First-principles data

Crystal  Symmetry  Case  Theory  Result  experimental value
Rb2PbS2  Ibam  -  DFT-r2SCAN  calculated direct band gap 1.917 eV  -
YScN2  C2  +2% biaxial strain in the (010) plane, other dimensions held  DFT-r2SCAN  calculated direct band gap 1.100 eV  -
ZrTiSSe₃  Pm  +1% uniaxial strain along [001]  HSE12s  calculated direct band gap 0.824 eV  -
C14H12O8S4  P-1  at 4.5 GPa  DD-r2SCANH  calculated direct band gap 2.338 eV  -
chlorotrifluoromethane  Cmc2₁  at 1.5 GPa  DD-r2SCANH  calculated direct band gap 12.12 eV  -
Pb₆SnSTe₆  R3m  -  DFT-PBEsol  calculated direct band gap 0.414 eV  -
ordered Rb₀.₅Na₂.₅As  P3m1  -  DFT-HSE06  calculated direct band gap 0.470 eV  -
Ta₂SnO₆  C2/m  -  DFT-PBEsol  calculated direct band gap 2.527 eV  -
Zr₂TiS₂Se₄  P3m1  +2% biaxial strain in the (0001) plane  r2SCAN+D3(BJ)  calculated direct band gap 0.451 eV  -
Al2B6N5P3  P3m1  -  LAK  calculated direct band gap 1.456 eV  -
ordered Si₀.₇₅Ge₀.₂₅C  Amm2  -  DFT (LDA)  calculated direct band gap 2.500 eV  -
perovskite rubidium calcium hydride  -  +2.4% biaxial strain in the (001) plane, other dimensions held  GW (G₀W₀@PBE)  calculated direct band gap 5.865 eV  -
cadmium sulfide  P6₃mc  started as P63mc  DFT-HSE06  calculated direct band gap 2.241 eV  CdS (F-43m): band gap = 2.5 eV
Na₃Ba₃Sb₂Bi  P6̄2m  +1.2% shear strain between [11-20] and [0001]  MVS  calculated direct band gap 1.463 eV  -
C₁₂H₆N₂O₂S₂  P2₁/c  -  HSE06+D3(BJ)  calculated direct band gap 1.629 eV  -
Pb₂HgO₂Cl₂  C2/m  +1.2% biaxial strain in the (010) plane  DFT-HSE06  calculated direct band gap 3.529 eV; optical transition energy (median) 7.387 eV  -
bismuth dioxide  C2/c  +1% biaxial strain in the (001) plane  GW (G₀W₀@r2SCAN)  calculated direct band gap 2.365 eV  unstrained BiO2 (monoclinic, C2/c): optical gap = 2.0 eV (powder, UV-Vis diffuse reflectance)
PbTeWO₆  P3  -  DD-r2SCANH  calculated direct band gap 4.701 eV  -
Mg₂ZnHgSe₄  Cm  +2% uniaxial strain along [100]  DFT-HSE06  calculated direct band gap 1.898 eV; strain energy per atom 2.152 meV/atom; applied uniaxial stress (σ > 0 for tension) 1.332 GPa  -
P₃Cl₁₄Br  I4/m  -  r2SCAN0  calculated direct band gap 3.809 eV  -
AlHfTaO₆  P4₂nm  on the lattice of AlGeTaO6  DFT-HSE06  calculated direct band gap 4.488 eV  -
La₃CuSnSe₇  P6₃  -  MGGAC  calculated direct band gap 2.026 eV  -
Na₂BiSbO₄  C2  -  evGW0@PBEsol  calculated direct band gap 2.267 eV  -
potassium peroxide  P6₃/mmc  -  GW (G₀W₀@PBE)  calculated direct band gap 5.090 eV  -